Computed values

We ran HSE12s on TiZnGa [P63/mmc] and found that its mean atomic volume is 15.2 Å³/atom. When Fe3Al2Sn [P-3m1] is calculated with r2SCAN meta-GGA (remark: doubtful; without LO-TO splitting), the highest optical phonon frequency at Γ is 304 cm^-1. We ran r2SCAN meta-GGA on GaAlBAs3 [Cm] (remark: doubtful) and found that its conduction-band effective mass is 0.27 m₀. We ran DFT (PBEsol) on Zr5Si4 [R-3m] (+2.25% biaxial strain in the (0001) plane) and found that its mean atomic volume is 19.8 Å³/atom. When AgRhGeS4 [Imma] is calculated with r2SCAN meta-GGA, the formation energy from the elements is -0.49 eV atom⁻¹. When Pd5Cu3 [P4/mmm] (on the lattice of Au5Cu3) is calculated with DFT-LDA, the density of states within about 0.2 eV of the Fermi energy is 1.228 states/eV per atom. We ran DFT (PBEsol) on ZrGeSiN4 [Imma] (-0.5% biaxial strain in the (001) plane) (remark: doubtful) and found that its orientationally averaged effective hole mass (harmonic average) is 0.641 m₀. When Y3FeIn5 [P-62m] is calculated with DFT (PBEsol) (remark: not the ground state), the lattice parameter a is 7.429 Å, the c lattice constant is 4.324 Å, the mass density is 7.205 g/cm^3 and the nearest-neighbor distance averaged over all atoms is 2.862 Å. When BaCu2O2 [I4_1/amd] is calculated with r2SCAN meta-GGA, the lattice parameter a is 5.725 Å, the c lattice constant is 10.06 Å, the mass density is 5.970 g/cm^3 and the nearest-neighbor distance averaged over all atoms is 1.992 Å. In the lab, BaCu2O2 (I41/amd) shows a = 5.722, c = 10.064 Å (diffraction). When Sc2OsPd [P4/mmm] is calculated with DFT-LDA, the formation energy from the elements is -0.76 eV atom⁻¹. We ran HSE06 hybrid DFT on BaCaMg4P4 [Cmme] and found that its formation energy from the elements is -0.93 eV atom⁻¹. We ran DFT (PBEsol) on MgB2Se4 [I4/m] and found that its Debye temperature Θ_D from the average sound velocity is 276.1 K. When Co3Ag4Cu [P2/m] is calculated with DFT-LDA, the magnetization M is 0.63 Bohr magnetons per atom. We ran vdW-DF-cx on Fe4CoPd3 [P4/mmm] and found that its density of states within about 0.2 eV of the Fermi energy is 0.826 states/eV per atom, its spin polarization around the Fermi energy is -64.50 % and its largest on-site spin moment is 2.953 Bohr magnetons. When C10H4F2O2Te [Pnma] is calculated with HSE06+D3, the computed band gap is 3.73 eV. When TiNbCu4Al2 [P4/mmm] is calculated with WC, the density of states within about 0.4 eV of the Fermi energy is 0.606 states/eV per atom, the spin polarization around the Fermi energy is 1.34 % and the largest on-site spin moment is 0.489 Bohr magnetons. When BaAlAsPO8 [P3m1] is calculated with DFT (PBEsol), the computed band gap is 0.00 eV. When BaRh2Sn [Pmmn] is calculated with r2SCAN+D3(BJ)+SOC, the formation energy from the elements is -0.46 eV atom⁻¹. We ran DD-r2SCANH on ordered Ca2Sn0.5Ge0.5Se3 [C2/m] and found that its computed band gap is 1.91 eV. When NbMo2Te6 [C2/m] is calculated with rVV10, the mass density is 7.077 g/cm^3, the nearest-neighbor distance averaged over all atoms is 2.763 Å, the lattice parameter a is 17.82 Å, the lattice constant b is 3.615 Å, the c lattice constant is 8.320 Å and the lattice parameter β (conventional cell) is 113.1 deg. When Zn2GaMg [Pmma] (-2% uniaxial strain along [001]) is calculated with MACE-MPA-0 (machine-learned potential), the mean atomic volume is 17.1 Å³/atom. We ran r2SCAN meta-GGA on WCr2PtN [P4/mmm] and found that its lattice parameter a is 3.948 Å, its c lattice constant is 4.027 Å, its mass density is 13.14 g/cm^3 and its nearest-neighbor distance averaged over all atoms is 2.146 Å. When Ag8In [I4/mmm] is calculated with PET-OMAD-S (machine-learned potential) (remark: without LO-TO splitting), the highest optical phonon frequency at Γ is 153 cm^-1. When magnesium monoxide [R3m] is calculated with HSE06 hybrid DFT, the computed smallest valence-to-conduction band gap at the same k-point is 5.249 eV. When MgO (magnesia, Fm-3m) is measured, the band gap is 7.8 eV. We ran vdW-DF3-opt2 on ScAl2B6 [P6/mmm] and found that its density of states within about 0.2 eV of the Fermi energy is 0.181 states/eV per atom. When VRu3 [I4/mmm] is calculated with DFT (PBEsol), the formation energy from the elements is -0.05 eV atom⁻¹. When PdPt2BiTe [P21/m] is calculated with DFT (PBEsol), the mean atomic volume is 20.4 Å³/atom. We ran DFT (PBEsol) on caesium lead bromide [P4/mbm] (+2.4% biaxial strain in the (001) plane, other dimensions held) and found that its conduction-band effective mass is 0.22 m₀. When tetragonal germanium disulphide [I-42d] is calculated with SOGGA, the polycrystalline shear modulus in the Voigt-Reuss-Hill approximation is 14.47 GPa, the Hill-averaged Young's modulus is 35.57 GPa, the single-crystal elastic constant C11 is 42.91 GPa, the single-crystal elastic constant C12 is -2.14 GPa and the single-crystal elastic constant C13 is 23.94 GPa. Experiment gives GeS2 (amorphous) a shear modulus of 8.9 GPa and a Young's modulus of 20 GPa. When Ti4TaC5 [I4/m] is calculated with r2SCAN+SOC, the mean atomic volume is 10.3 Å³/atom. When Ag2CuSn2 [I4/mmm] is calculated with HISS, the frequency of the lowest Γ-point optical mode (negative values denote imaginary frequencies) is 27.68 cm^-1. We ran DFT-LDA on Mg2Pt9Ru [P4/mmm] and found that its density of states within about 0.4 eV of the Fermi energy is 0.982 states/eV per atom.